Simulation summary

r²SCAN+U gives Li₂CePuF₈ in I4̄ an absolute local spin moment on Ce including SOC of 0.94 μ_B, an absolute local spin moment on Pu including SOC of 4.29 μ_B and a net spin magnetic moment including spin–orbit interaction of 5.84 μB per formula unit.

Measurements on YOF (R-3m) find a volume of 13.10 Å³/atom (diffraction). DFT-r2SCAN predicts that YOF in Pnma has an average volume per atom of 13.7 Å³/atom.

r²SCAN+rVV10 predicts that C₇H₅BrO₃ in P1̄ has a calculated band gap Eg of 2.83 eV.

DFT-r2SCAN gives W₂Rh₃Ir₃ in P6̄m2 an imaginary part of the interband dielectric function at 3 eV of 39 and an imaginary part of the interband dielectric function at 5 eV of 12.